Task: estimate the PBE+U result for sodium cobalt oxide (Na4CoO3) in Cc, monoclinic.
Answer: energy of formation -1.5 eV/atom

Experimentally, SnO2 (P42/mnm) has a volume of 11.91 Å³/atom (diffraction).
Q: What does PBE+D3(BJ) give for rutile SnO2 in P42/mnm?
A: The volume is 12 Å³/atom.

Task: estimate the revTPSS result for tungsten iridium oxide (WIr3O8) in P2/m, monoclinic (remark: doubtful: it includes the strain energy of another functional's geometry).
Answer: energy of formation -0.9 eV/atom

Task: estimate the GGA-PBEsol result for paraelectric LiNbO3 in R-3c (-4.5% biaxial strain in the (0001) plane, other dimensions held).
Answer: mean distance to the nearest neighbour 1.837 Å, shortest distance from Li to its first shell of neighbours 1.810 Å and longest distance from Li to its first shell of neighbours 1.810 Å

Q: What does revTPSS give for Ti3Fe3Sn2 intermetallic in P-6m2, hexagonal?
A: The computed band gap is 0.0 eV.

Q: What does GFN1-xTB (tight binding) give for Ga2AlP3 in P3m1 (+0.5% biaxial strain in the (11-20) plane)?
A: The volume is 22 Å³/atom.

Q: What does r²SCAN give for Al3As2Sb in P3m1, trigonal (remark: without LO-TO splitting)?
A: The top optical phonon is 374 cm-1.

Q: What does LDA give for cobalt ruthenium silicide (CoRu3Si8) in R-3m, rhombohedral (on the lattice of CoNi3Si8)?
A: The computed band gap is 0.0 eV.

Task: estimate the rev-vdW-DF2 result for tantalum titanium carbide (Ta2TiC3) in P-3m1, trigonal (-1.2% uniaxial strain along [0001]).
Answer: density of states within about 0.2 eV of the Fermi level 0.315 states/eV per atom

Task: estimate the GGA-PBEsol result for δ-WN.
Answer: elastic Debye temperature 515.4 K

In the lab, unstrained Ba3SrNb2O9 (P63/mmc) shows a volume of 16.33 Å³/atom (diffraction).
Q: What does PET-MAD-S 1.6 (machine-learned potential) give for Ba3SrNb2O9 in P-3m1 (+2% uniaxial strain along [0001])?
A: The volume is 16 Å³/atom.

Q: What does GGA-PBEsol give for AgAlPt3O8 in R3m (+1% biaxial strain in the (0001) plane)?
A: The lattice constant a is 6.167 Å, the lattice constant c is 14.00 Å, the density is 9.164 g/cm³, the mean distance to the nearest neighbour is 2.005 Å, the shortest distance from Al to its first shell of neighbours is 1.956 Å and the longest distance from Al to its first shell of neighbours is 2.162 Å.

As measured, PbZrO3 (Pbam) has a volume of 14.25 Å³/atom (300 K, diffraction).
Q: What does MACE-MPA-0 (machine-learned potential) give for lead zirconium oxide (PbZrO3) in P4mm, tetragonal?
A: The volume is 15 Å³/atom.

Q: What does PET-OMAD-S (machine-learned potential) give for TaNbO5 in Pmc21 (-0.75% biaxial strain in the (001) plane)?
A: The volume is 17 Å³/atom.

Q: What does GGA-PBEsol give for NbC2 in P6/mmm (on the lattice of NbB2)?
A: The mean distance to the nearest neighbour is 2.002 Å and the mean distance from the C site to its 3 nearest neighbours is 1.789 Å.

Task: estimate the GGA-PBE result for Cs2AgSbCl6 double perovskite in Fm-3m, cubic (+3% biaxial strain in the (001) plane, other dimensions held).
Answer: energy relative to the unstrained cell 8.990 meV/atom and mean in-plane stress, positive in tension 1.340 GPa